{"formula": "Sn3Pb3SeS2Te3", "sg": "Cm, no. 8", "xc": "rVV10", "remark": "doubtful: the gap is so narrow that the bands may be inverted", "harmonic mean of the directional hole effective masses [m_e]": 0.127}
{"formula": "CuIn", "sg": "P-6m2, no. 187", "xc": "MACE-MPA-0 (machine-learned potential)", "volume [Å³ per atom]": 18.5}
{"formula": "GaAlAsSb", "sg": "P3m1, no. 156", "case": "-2% biaxial strain in the (0001) plane", "xc": "PBEsol", "ε_zz (z normal to the (0001) plane) [%]": 0.948}
{"formula": "Nb3ReS4Se4", "sg": "P3m1, no. 156", "xc": "PET-OMAD-S (machine-learned potential)", "remark": "doubtful: it includes the strain energy of another functional's geometry", "E_form [eV/atom]": -0.81}
{"formula": "K2Na2OI2", "sg": "I4/mmm", "case": "+5.4% shear strain between [100] and [001]", "xc": "HSE06", "theoretical band gap [eV]": 2.67}
{"formula": "TaV3O8", "sg": "Cmmm, no. 65", "xc": "rev-vdW-DF2+U", "density of states within about 0.4 eV of the Fermi energy [states/eV per atom]": 0.365, "spin polarization near the Fermi level [%]": 100, "maximum site-projected spin moment [μ_B]": 1.465}
{"formula": "Hg3ZnCdSeTe4", "sg": "Cm, no. 8", "case": "+0.8% biaxial strain in the (010) plane", "xc": "PBE", "volume [Å³ per atom]": 34.2}
{"formula": "SiO2", "sg": "C2/c, no. 15", "case": "-1.5% uniaxial strain along [010]", "xc": "PBEsol", "maximum distance from O to its first-shell neighbors [Å]": 1.623, "average lateral strain [%]": -0.470}
{"formula": "CsBa2Br5", "sg": "I4/mcm, no. 140", "xc": "LDA", "theoretical band gap [eV]": 4.11}
{"formula": "perovskite LuCrO3", "xc": "HSE06", "remark": "not the ground state", "net spin moment [μ_B/atom]": 0.60}
{"formula": "HgZn3Te4", "sg": "P3m1, no. 156", "xc": "PBE", "volume [Å³ per atom]": 31.3}
{"formula": "W2Se3S", "sg": "Cm, no. 8", "case": "+2.4% biaxial strain in the (001) plane, other dimensions held", "xc": "optB88-vdW", "theoretical minimum direct band gap [eV]": 1.340}
{"formula": "La2ZnTiO6", "sg": "R-3", "case": "-1% biaxial strain in the (0001) plane", "xc": "PBEsol", "strain energy per atom [meV per atom]": 2.776, "half-trace of the in-plane stress tensor (compression negative) [GPa]": -3.437}
{"formula": "HfZrCN", "sg": "P3m1, no. 156", "xc": "PW91", "E_form [eV/atom]": -1.37}
{"formula": "Mn6Mg2CN", "sg": "P4/mmm, no. 123", "xc": "revPBE", "density of states within about 0.2 eV of the Fermi energy [states/eV per atom]": 0.929, "spin polarization near the Fermi level [%]": -34.24, "maximum site-projected spin moment [μ_B]": 2.133}
{"formula": "ZrN", "sg": "P63/mmc, no. 194", "xc": "PBEsol", "density of states within about 0.2 eV of the Fermi energy [states/eV per atom]": 0.349}
{"formula": "Ti2SiGe", "sg": "C2/m", "xc": "MACE-MPA-0 (machine-learned potential)", "volume [Å³ per atom]": 15.3}
{"formula": "delta′-NbN", "sg": "P63/mmc, no. 194", "expt.": "a = 2.968, c = 5.549 Å (δ', anti-NiAs type, 298 K); NbN (hexagonal): density = 8.43 g/cm³", "xc": "PBE", "a-axis lattice constant [Å]": 2.982, "c-axis lattice parameter [Å]": 5.564, "density ρ [g/cm3]": 8.286, "average nearest-neighbor distance [Å]": 2.213, "shortest bond length from Nb to its first coordination sphere [Å]": 2.213, "maximum distance from Nb to its first-shell neighbors [Å]": 2.213}
{"formula": "Cr7MoN8", "sg": "Cm, no. 8", "xc": "PW91", "remark": "doubtful: it includes the strain energy of another functional's geometry", "E_form [eV/atom]": -0.52}
{"formula": "Nb4TaN5", "sg": "P-6m2, no. 187", "case": "+1% uniaxial strain along [0001]", "xc": "PBE", "density of states within about 0.2 eV of the Fermi energy [states/eV per atom]": 0.088}
{"formula": "rock-salt SrS", "sg": "Fm-3m", "expt.": "band gap = 4.3 eV (rock salt, indirect)", "xc": "LAK", "theoretical band gap [eV]": 3.15}
{"formula": "SnBiInTe4", "case": "sheet", "xc": "HSE06@PBE", "remark": "doubtful", "conduction band minimum below the vacuum level [eV]": 4.44}
{"formula": "Ge3Sn", "sg": "P2/m, no. 10", "xc": "PET-OMat-S (machine-learned potential)", "remark": "without LO-TO splitting", "highest optical phonon frequency at Γ [cm⁻¹]": 263}
{"formula": "Mg2BePAs", "sg": "P3m1, no. 156", "xc": "PET-OMAD-S (machine-learned potential)", "elastic stiffness constant C44 [GPa]": 27.78}
{"formula": "Cs2AgAuI3Cl3", "sg": "Amm2, no. 38", "case": "Amm2 order with 67% unlike pairs", "xc": "PBEsol+D3(BJ)", "remark": "doubtful", "conduction-band effective mass [m_e]": 0.51}
{"formula": "TaWSe3Te", "sg": "P3m1", "xc": "LDA", "remark": "doubtful: it includes the strain energy of another functional's geometry", "E_form [eV/atom]": -0.54}
{"formula": "NaBi2", "sg": "Fd-3m, no. 227", "xc": "PET-OMat-S (machine-learned potential)", "volume [Å³ per atom]": 34.7}
{"formula": "fluorite CaF2", "case": "-0.5% biaxial strain in the (111) plane", "expt.": "unstrained CaF2 (Fm-3m): volume = 13.50 Å³/atom (100 K, diffraction)", "xc": "PET-MAD-S 1.6 (machine-learned potential)", "volume [Å³ per atom]": 13.4}
{"formula": "B20 NiSi", "case": "-1.5% uniaxial strain along [110]", "xc": "AM05", "density of states within about 0.2 eV of the Fermi energy [states/eV per atom]": 0.321, "strain energy per atom [meV per atom]": 1.413, "uniaxial stress σ (positive in tension) [GPa]": -2.562}
{"formula": "MoSi2-type Hf2Cu", "sg": "I4/mmm, no. 139", "case": "+1.6% biaxial strain in the (001) plane, other dimensions held", "xc": "LDA+SOC", "density of states within about 0.2 eV of the Fermi energy [states/eV per atom]": 0.557, "⟨v_F⟩ [10⁵ m/s]": 3.633}
{"formula": "MoTiB2", "sg": "I41md, no. 109", "xc": "PBE", "E_form [eV/atom]": -0.80}
{"formula": "RuO2", "sg": "P42/mnm", "case": "+2% biaxial strain in the (001) plane", "expt.": "unstrained RuO2 (P42/mnm): volume = 10.46 Å³/atom (diffraction)", "xc": "LDA", "volume [Å³ per atom]": 10.3}